{"compound": "HgCd3S2Se2", "space_group": "R3m", "method": "HSE06", "formation energy [eV per atom]": -0.5}
{"compound": "SrCa2O3", "space_group": "Immm", "method": "AK13", "electron effective mass [electron masses]": 0.82}
{"compound": "Cs3LaS6Sc2", "space_group": "Cm", "method": "PBEsol", "volume [Å³ per atom]": 27}
{"compound": "In3AlNSb3", "space_group": "Amm2", "method": "PBEsol", "computed band gap [eV]": 0.0}
{"compound": "CdLi2SSeSnTe2", "space_group": "Cm", "method": "r2SCAN", "remark": "without LO-TO splitting", "highest zone-center phonon [cm⁻¹]": 367}
{"compound": "InZn3Zr2", "space_group": "Pmm2", "method": "PBEsol", "volume [Å³ per atom]": 18}
{"compound": "Br4Cl2Cs3Rb3", "space_group": "C2", "method": "r2SCAN+D3(BJ)", "formation energy [eV per atom]": -2.2}
{"compound": "rock salt NSc", "system": "+1.5% uniaxial strain along [111]", "method": "SOGGA", "computed band gap [eV]": 0.0, "experiment": "unstrained NSc (Fm-3m): band gap = 0.9 eV"}
{"compound": "CaWF6", "space_group": "P312", "method": "PET-MAD-S 1.6 (machine-learned potential)", "remark": "without LO-TO splitting", "highest zone-center phonon [cm⁻¹]": 642}
{"compound": "AuInSn2", "space_group": "I4/mmm", "method": "PBEsol", "remark": "without LO-TO splitting", "highest zone-center phonon [cm⁻¹]": 130}
{"compound": "wurtzite BP", "space_group": "P6_3mc", "system": "+2% uniaxial strain along [11-20]", "method": "evGW@r2SCAN", "computed smallest direct gap [eV]": 3.620, "experiment": "BP (F-43m): smallest direct gap = 4.25 eV (film, photo- and electroreflectance)"}
{"compound": "Cr7Mo", "space_group": "I4/mmm", "system": "-2% biaxial strain in the (001) plane", "method": "r2SCAN", "strain normal to the (001) plane [%]": 1.284}
{"compound": "Ag3Ti2", "space_group": "C2/m", "method": "EAM (force field)", "shear modulus (Hill average) [GPa]": 30.65, "Young's modulus (Hill average) [GPa]": 84.20, "Poisson's ratio (Hill average)": 0.373, "longitudinal speed of sound in a polycrystal [km/s]": 4.373, "transverse speed of sound in a polycrystal [km/s]": 1.966, "elastic Debye temperature [K]": 254.0}
{"compound": "HfZr2", "space_group": "I4/mmm", "method": "r2SCAN", "density of states within about 0.2 eV of the Fermi level [states/eV per atom]": 1.412, "mean Fermi velocity [10⁵ m/s]": 3.816, "Drude plasma energy (mean over directions) [eV]": 5.714, "Drude plasma energy (in the basal plane) [eV]": 5.998, "Drude plasma energy (along c) [eV]": 5.097, "resistivity times mean free path, ρλ (mean over directions) [10⁻¹⁶ Ω m²]": 7.293}
{"compound": "CaSeSrTe", "space_group": "R3m", "method": "SCAN+rVV10", "hole mass (harmonic mean over directions) [m_e]": 0.413}
{"compound": "Au6Cs2SSe3", "space_group": "Cm", "method": "PBEsol", "transverse speed of sound in a polycrystal [km/s]": 0.854, "elastic Debye temperature [K]": 91.97}